DFT results

Crystal, Space group, Theory, ΔHf [eV/atom], experimental value
iridium triantimonide, No. 204, DFT-PBEsol, -0.3, "formation enthalpy = -182 kJ/mol (powder, high-temperature direct synthesis calorimetry)"
LaCuOTe, P4/nmm, HSEsol, -2.1, -